{"formula": "orthorhombic ZrSi3O8", "sg": "No. 65", "xc": "DFT (LDA)", "effective mass of electrons [m₀]": 0.88}
{"formula": "orthorhombic KBiHf2O6", "sg": "No. 38", "case": "at a pressure of 10 GPa", "xc": "DFT-PBEsol", "lattice parameter a [Å]": 8.095, "lattice constant b [Å]": 5.653, "c lattice constant [Å]": 5.737, "ρ [g/cm³]": 8.868, "mean nearest-neighbour distance [Å]": 2.099, "shortest center-to-vertex distance in the Hf coordination polyhedron [Å]": 1.981}
{"formula": "Rb2AgSb", "sg": "Cmcm", "case": "+0.8% biaxial strain in the (100) plane", "xc": "DFT (LDA)", "remark": "doubtful", "hole effective mass (harmonic mean over directions) [m₀]": 1.901}
{"formula": "hexagonal Ta2Nb3C5", "sg": "No. 187", "xc": "PET-OMat-S (machine-learned potential)", "single-crystal elastic constant C44 [GPa]": 53.13, "isotropic Poisson ratio (VRH)": 0.338, "longitudinal acoustic velocity (polycrystalline average) [km s⁻¹]": 6.359, "speed of sound (shear waves, polycrystal) [km s⁻¹]": 3.147, "θD from the mean sound velocity [K]": 463.2}
{"formula": "orthorhombic HfO2", "sg": "No. 29", "case": "uniaxial strain ∥ [100]: +2.4%, transverse dimensions constant", "xc": "DFT-PBEsol", "remark": "without LO-TO splitting", "maximum zone-center phonon frequency (no LO-TO splitting) [1/cm]": 713, "measured": "unstrained HfO2 (P21/c): highest zone-centre phonon = 773 cm⁻¹ (Raman scattering)"}
{"formula": "Cs3GaCl6", "sg": "Fm-3m", "xc": "MACE-MPA-0 (machine-learned potential)", "formation energy from the elements [eV atom⁻¹]": -1.76}
{"formula": "tetragonal BaPbHf2O6", "sg": "No. 123", "xc": "PBE0@PBE", "theoretical minimum direct band gap [eV]": 5.602}
{"formula": "tetragonal InGaAl2Sb4", "sg": "No. 115", "xc": "DFT-PBE", "single-crystal elastic constant C33 [GPa]": 68.97, "single-crystal elastic constant C44 [GPa]": 32.83}
{"formula": "ZnO", "sg": "P42/mnm", "xc": "DFT-PBE", "lattice parameter a [Å]": 5.623, "c lattice constant [Å]": 3.287, "ρ [g/cm³]": 5.201, "mean nearest-neighbour distance [Å]": 1.971, "measured": "ZnO (P63mc): density = 5.6 g/cm³ (pigment)"}
{"formula": "In3Al2GaSe6", "case": "sheet, +2.25% biaxial strain in its plane", "xc": "PBE0@PBE", "theoretical minimum direct band gap [eV]": 3.065}
{"formula": "orthorhombic VMo3Ge4Si4", "sg": "No. 44", "case": "+2.4% equibiaxial strain in (001)", "xc": "DFT-PBE", "maximum first-shell bond length around silicon [Å]": 2.780, "lattice strain Δd/d0 of the (001) planes [%]": -0.975}
{"formula": "orthorhombic TiVN2", "sg": "No. 25", "case": "+2% equibiaxial strain in (010)", "xc": "GFN1-xTB (tight binding)", "E_strain [meV atom⁻¹]": 8.331, "avg. in-plane stress (+ = tension) [GPa]": 7.085}
{"formula": "Sc2GaAl2N5", "sg": "R3m", "xc": "DFT (LDA)", "theoretical minimum direct band gap [eV]": 2.977}
{"formula": "Zn2InAlO5", "sg": "P63/mmc", "xc": "DFT-r2SCAN", "remark": "without LO-TO splitting", "maximum zone-center phonon frequency (no LO-TO splitting) [1/cm]": 744}
{"formula": "trigonal InAlN2", "sg": "No. 156", "case": "at a pressure of 6 GPa", "xc": "PBE+D3(BJ)", "remark": "without LO-TO splitting", "maximum zone-center phonon frequency (no LO-TO splitting) [1/cm]": 749}
{"formula": "HfZrTiGeO8", "sg": "I-4", "case": "+1% biaxial strain in the (001) plane", "xc": "DFT-PBE", "lattice strain Δd/d0 of the (001) planes [%]": -0.790}
{"formula": "rocksalt InN", "sg": "No. 225", "xc": "DFT-PBEsol", "bulk modulus B [GPa]": 180, "measured": "bulk modulus = 170 GPa"}
{"formula": "orthorhombic In2Ga2AlSb5", "sg": "No. 44", "case": "-3% equibiaxial strain in (001)", "xc": "SevenNet-l3i5 (machine-learned potential)", "average volume per atom [Å^3/atom]": 31.5}
{"formula": "WMoSe4", "case": "nanosheet, uniaxial strain of +1.5% in the sheet plane, transverse to the shortest primitive vector", "xc": "GLLB-SC", "theoretical band gap [eV]": 2.08}
{"formula": "tetragonal ZrTiO4", "sg": "No. 115", "case": "at a pressure of 10 GPa", "xc": "DFT-PBE", "remark": "doubtful", "hole effective mass (harmonic mean over directions) [m₀]": 1.129}
{"formula": "β-Li3PO4", "case": "-1.5% equibiaxial strain in (100)", "xc": "DFT-PBE", "maximum first-shell bond length around phosphorus [Å]": 1.559, "lattice strain Δd/d0 of the (100) planes [%]": 1.195}
{"formula": "trigonal Hf3S5Se", "sg": "No. 156", "xc": "r²SCAN+rVV10", "hole effective mass (harmonic mean over directions) [m₀]": 0.329}
{"formula": "NbW2", "sg": "I4/mmm", "case": "+1.6% biaxial strain in the (001) plane", "xc": "DFT-PBE", "average volume per atom [Å^3/atom]": 17.0}
{"formula": "VMoSe4", "sg": "P21/m", "xc": "PBE+D3(BJ)", "ρ [g/cm³]": 6.477, "mean nearest-neighbour distance [Å]": 2.503, "lattice parameter a [Å]": 5.829, "lattice constant b [Å]": 3.272, "c lattice constant [Å]": 12.56, "angle between the a and c axes of the conventional cell [deg]": 97.87}
{"formula": "SnReSe4", "sg": "P3m1", "case": "at 0.5 GPa", "xc": "rev-vdW-DF2", "DOS within ~0.2 eV of EF [states/eV per atom]": 0.498, "electron spin polarization in an energy window around EF [%]": 53.82, "largest local spin magnetic moment μ_spin [μ_B]": 0.836}
{"formula": "monoclinic NaLiTaNbO6", "sg": "No. 5", "case": "+2% equibiaxial strain in (100), other strain components zero", "xc": "DFT-PBE", "theoretical band gap [eV]": 3.77}
{"formula": "tetragonal PbZnSiSe4", "sg": "No. 82", "xc": "r²SCAN+rVV10", "formation energy from the elements [eV atom⁻¹]": -0.50}
{"formula": "MgO", "sg": "P42/mnm", "xc": "DFT-r2SCAN", "average volume per atom [Å^3/atom]": 12.3, "measured": "MgO (Fm-3m): volume = 9.34 Å³/atom (diffraction)"}
{"formula": "chalcopyrite CuAlS2", "case": "at the lattice parameters of CuGaS2", "xc": "DFT-PBEsol", "theoretical band gap [eV]": 1.66, "measured": "unstrained CuAlS2 (chalcopyrite, I-42d): band gap = 3.5 eV (298 K)"}
{"formula": "trigonal CaMg2Sb2", "sg": "No. 164", "xc": "GLLB-SC", "hole effective mass (harmonic mean over directions) [m₀]": 0.264}
{"formula": "trigonal HgZnSSe", "sg": "No. 156", "case": "+1% equibiaxial strain in (11-20)", "xc": "vdW-DF-C09", "average volume per atom [Å^3/atom]": 24.4}
{"formula": "rhombohedral Li2Nb2O3S3", "sg": "No. 146", "xc": "DFT-PBEsol", "average volume per atom [Å^3/atom]": 14.6}